DFT results

We ran r2SCAN+D3(BJ) on PtHfS₄ in #10 (+0.75% biaxial strain in the (100) plane) and found that its a is 5.740 angstrom, its unit cell dimension b is 3.616 angstrom, its lattice parameter c is 5.972 angstrom, its crystallographic density Dx is 6.725 g cm⁻³, its nearest-neighbor distance averaged over all atoms is 2.441 angstrom and its min. Hf–1NN distance is 2.533 angstrom.
We ran GGA-PBE on ZrHf₂N₂ in #166 (-2.4% biaxial strain in the (10-10) plane) and found that its a is 3.259 angstrom, its lattice parameter c is 22.84 angstrom, its crystallographic density Dx is 11.53 g cm⁻³, its nearest-neighbor distance averaged over all atoms is 2.232 angstrom, its min. Zr–1NN distance is 2.274 angstrom and its maximum first-shell Zr–neighbour separation r_max is 2.307 angstrom.
We ran GGA-PBE on Mn₁₂YB₆ in #166 and found that its a is 9.536 angstrom and its lattice parameter c is 7.462 angstrom.
We ran PBE+U on PbCoLiO₄ in #74 and found that its a is 5.890 angstrom, its unit cell dimension b is 6.626 angstrom and its lattice parameter c is 8.644 angstrom.
When MoWGe₂Si₂ in #99 (+0.5% uniaxial strain along [110]) is calculated with GGA-PBE, the a is 3.289 angstrom, the lattice parameter c is 8.079 angstrom, the crystallographic density Dx is 9.144 g cm⁻³, the nearest-neighbor distance averaged over all atoms is 2.643 angstrom, the min. Si–1NN distance is 2.630 angstrom and the maximum first-shell Si–neighbour separation r_max is 2.766 angstrom.
We ran r²SCAN on AgLa₃SiS₇ in #173 (-1.5% uniaxial strain along [0001]) and found that its a is 10.53 angstrom, its lattice parameter c is 5.732 angstrom, its crystallographic density Dx is 4.686 g cm⁻³, its nearest-neighbor distance averaged over all atoms is 2.428 angstrom, its min. S–1NN distance is 2.093 angstrom and its maximum first-shell S–neighbour separation r_max is 2.448 angstrom. As measured, unstrained AgLa3SiS7 (hexagonal, P63) has a = 10.39 Å.
We ran GGA-PBE on LaCo4P12 in Im-3 and found that its a is 7.823 angstrom.
When Li3Mn2Ni2O8 in P-1 is calculated with PBE+U, the a is 5.739 angstrom, the unit cell dimension b is 5.855 angstrom and the lattice parameter c is 5.861 angstrom.
When ZnAgLa in #187 is calculated with GGA-PBE, the a is 4.744 angstrom, the lattice parameter c is 3.682 angstrom, the crystallographic density Dx is 7.222 g cm⁻³, the nearest-neighbor distance averaged over all atoms is 2.926 angstrom, the min. La–1NN distance is 3.300 angstrom and the maximum first-shell La–neighbour separation r_max is 3.682 angstrom.
When Ru is calculated with GGA-PBE, the a is 2.720 angstrom, the lattice parameter c is 4.296 angstrom, the crystallographic density Dx is 12.20 g cm⁻³ and the nearest-neighbor distance averaged over all atoms is 2.661 angstrom. Experiment gives Ru (P63/mmc) a = 2.706 Å (close-packed hexagonal, 298 K) and a density of 12.4 g/cm³ (hexagonal).
We ran r²SCAN on Ge₅Si₃ in #156 and found that its a is 3.935 angstrom, its lattice parameter c is 12.92 angstrom, its crystallographic density Dx is 4.286 g cm⁻³ and its nearest-neighbor distance averaged over all atoms is 2.403 angstrom.
When Ni₄SiGe₃ in #6 is calculated with GGA-PBEsol, the a is 5.279 angstrom, the unit cell dimension b is 3.406 angstrom, the lattice parameter c is 5.695 angstrom, the crystallographic density Dx is 7.796 g cm⁻³, the nearest-neighbor distance averaged over all atoms is 2.309 angstrom and the β angle of the conventional unit cell is 90.03 °.
When SnHfPb₂O₆ in #107 (at 2 GPa) is calculated with GGA-PBEsol, the a is 5.775 angstrom, the lattice parameter c is 8.231 angstrom, the crystallographic density Dx is 9.771 g cm⁻³, the nearest-neighbor distance averaged over all atoms is 2.130 angstrom, the min. O–1NN distance is 1.995 angstrom and the maximum first-shell O–neighbour separation r_max is 2.135 angstrom.
When a 2D sheet of BiSbSe₂Te is calculated with GGA-PBE, the a is 4.203 angstrom, the nearest-neighbor distance averaged over all atoms is 2.922 angstrom, the thickness d from the bottommost to the topmost atom is 7.244 angstrom, the min. Bi–1NN distance is 2.883 angstrom and the maximum first-shell Bi–neighbour separation r_max is 3.259 angstrom.
When HfTiSiN in #160 is calculated with GGA-PBEsol, the a is 3.075 angstrom, the lattice parameter c is 19.80 angstrom, the crystallographic density Dx is 8.247 g cm⁻³ and the nearest-neighbor distance averaged over all atoms is 2.267 angstrom.
When NiPd₄Pt₃Si₈ in #6 (-3% uniaxial strain along [100]) is calculated with LDA, the a is 5.327 angstrom, the unit cell dimension b is 3.550 angstrom, the lattice parameter c is 11.88 angstrom, the crystallographic density Dx is 9.563 g cm⁻³, the nearest-neighbor distance averaged over all atoms is 2.375 angstrom and the min. Pt–1NN distance is 2.350 angstrom.
We ran GGA-PBE on zinc-blende CdS in F-43m (+1% uniaxial strain along [111]) and found that its a is 5.924 angstrom, its crystallographic density Dx is 4.616 g cm⁻³, its nearest-neighbor distance averaged over all atoms is 2.564 angstrom, its min. S–1NN distance is 2.564 angstrom, its maximum first-shell S–neighbour separation r_max is 2.569 angstrom and its average lateral strain is -0.290 %. As measured, unstrained CdS (F-43m) has a = 5.835 Å (X-ray diffraction). As measured, unstrained CdS (cubic, F-43m) has a density of 4.82 g/cm³.
We ran LDA on HfGeO₄ in #65 (+2% biaxial strain in the (001) plane) and found that its a is 6.583 angstrom, its unit cell dimension b is 6.707 angstrom, its lattice parameter c is 2.987 angstrom, its crystallographic density Dx is 7.935 g cm⁻³, its nearest-neighbor distance averaged over all atoms is 1.942 angstrom and its min. O–1NN distance is 1.915 angstrom.
When tetragonal Ruddlesden-Popper Hf₂Sr₃O₇ (at 10 GPa) is calculated with GGA-PBE, the a is 4.046 angstrom, the lattice parameter c is 20.55 angstrom, the crystallographic density Dx is 7.222 g cm⁻³, the nearest-neighbor distance averaged over all atoms is 2.153 angstrom, the min. Hf–1NN distance is 2.024 angstrom and the maximum first-shell Hf–neighbour separation r_max is 2.055 angstrom.
We ran r2SCAN+D3(BJ) on In4Ga4SSe7 in P3m1 (-1.5% biaxial strain in the (0001) plane) and found that its a is 3.802 angstrom, its lattice parameter c is 33.24 angstrom, its crystallographic density Dx is 5.278 g cm⁻³, its nearest-neighbor distance averaged over all atoms is 2.518 angstrom, its min. Se–1NN distance is 2.470 angstrom and its maximum first-shell Se–neighbour separation r_max is 2.597 angstrom.
When Al₂CuNi in #123 (-1.5% biaxial strain in the (110) plane) is calculated with GGA-PBE, the a is 2.907 angstrom, the lattice parameter c is 5.886 angstrom, the crystallographic density Dx is 5.886 g cm⁻³, the nearest-neighbor distance averaged over all atoms is 2.487 angstrom, the min. Cu–1NN distance is 2.546 angstrom and the maximum first-shell Cu–neighbour separation r_max is 2.943 angstrom.
We ran rev-vdW-DF2 on CoBiO₂S in #25 (at 1.5 GPa) and found that its a is 3.545 angstrom, its unit cell dimension b is 4.226 angstrom, its lattice parameter c is 4.863 angstrom, its crystallographic density Dx is 7.566 g cm⁻³, its nearest-neighbor distance averaged over all atoms is 2.049 angstrom and its min. Bi–1NN distance is 2.510 angstrom.
When Zn₃PAs in #67 (at 16 GPa) is calculated with GGA-PBEsol, the a is 7.323 angstrom, the unit cell dimension b is 7.991 angstrom, the lattice parameter c is 5.506 angstrom, the crystallographic density Dx is 6.227 g cm⁻³ and the nearest-neighbor distance averaged over all atoms is 2.323 angstrom.
When Al₃Hf₃C₅ in #194 is calculated with r²SCAN, the a is 3.319 angstrom, the lattice parameter c is 27.39 angstrom, the crystallographic density Dx is 8.600 g cm⁻³, the nearest-neighbor distance averaged over all atoms is 2.126 angstrom, the min. C–1NN distance is 1.916 angstrom and the maximum first-shell C–neighbour separation r_max is 2.350 angstrom.
When CrLiS₂ in #12 is calculated with GGA-PBEsol, the a is 5.818 angstrom, the unit cell dimension b is 3.442 angstrom, the lattice parameter c is 5.958 angstrom, the crystallographic density Dx is 3.425 g cm⁻³, the nearest-neighbor distance averaged over all atoms is 2.418 angstrom and the β angle of the conventional unit cell is 90.46 °. When CrLiS2 (ordered NiAs type, P-3m1) is measured, the density is 3.26 g/cm³ (X-ray density, X-ray diffraction).
When TaAlO₄ in #36 (+1.5% uniaxial strain along [001]) is calculated with GGA-PBE, the a is 3.612 angstrom, the unit cell dimension b is 16.09 angstrom, the lattice parameter c is 5.101 angstrom, the crystallographic density Dx is 6.094 g cm⁻³, the nearest-neighbor distance averaged over all atoms is 1.850 angstrom and the min. O–1NN distance is 1.797 angstrom. In experiments on unstrained TaAlO4 (alumotantite, Pbcn), the density is 7.47 g/cm³.
We ran GGA-PBEsol on AlNiF₅ in #12 (-1.6% biaxial strain in the (001) plane) and found that its a is 6.936 angstrom, its unit cell dimension b is 7.406 angstrom, its lattice parameter c is 3.444 angstrom, its crystallographic density Dx is 3.908 g cm⁻³, its nearest-neighbor distance averaged over all atoms is 1.799 angstrom and its min. Al–1NN distance is 1.722 angstrom.
We ran GGA-PBE on TiLa₂BaO₆ in #155 (at 2 GPa) and found that its a is 6.174 angstrom, its lattice parameter c is 16.06 angstrom, its crystallographic density Dx is 5.253 g cm⁻³, its nearest-neighbor distance averaged over all atoms is 2.106 angstrom and its relative volume variation is -3.000 %.
When alpha-Cr is calculated with GGA-PBE (remark: doubtful), the a is 2.846 angstrom, the crystallographic density Dx is 7.492 g cm⁻³ and the nearest-neighbor distance averaged over all atoms is 2.465 angstrom. Experimentally, Cr (Im-3m) has a = 2.885 Å (bcc, 293 K) and a density of 7.2 g/cm³ (bcc, 293 K).
When Ag₃AsSe₃ in #161 is calculated with GGA-PBE, the a is 11.42 angstrom, the lattice parameter c is 9.313 angstrom, the crystallographic density Dx is 6.019 g cm⁻³, the nearest-neighbor distance averaged over all atoms is 2.504 angstrom, the min. Ag–1NN distance is 2.564 angstrom and the maximum first-shell Ag–neighbour separation r_max is 2.861 angstrom. Experimentally, it has a = 11.299, c = 8.759 Å (diffraction).
When ZrCl4 in P2/c is calculated with PBE+D3(BJ), the a is 6.325 angstrom, the unit cell dimension b is 7.407 angstrom, the lattice parameter c is 6.208 angstrom, the crystallographic density Dx is 2.808 g cm⁻³, the nearest-neighbor distance averaged over all atoms is 2.395 angstrom and the β angle of the conventional unit cell is 108.7 °. Experiment gives ZrCl4 (P2/c) a = 6.361, b = 7.407, c = 6.256 Å (X-ray diffraction, on the paper's own axes) and a density of 2.8 g/cm³ (298 K).
When GeSi2N4 in Cc (-2% uniaxial strain along [001]) is calculated with GGA-PBEsol, the a is 6.507 angstrom, the unit cell dimension b is 9.373 angstrom, the lattice parameter c is 5.572 angstrom, the crystallographic density Dx is 4.374 g cm⁻³, the nearest-neighbor distance averaged over all atoms is 1.745 angstrom and the min. N–1NN distance is 1.718 angstrom.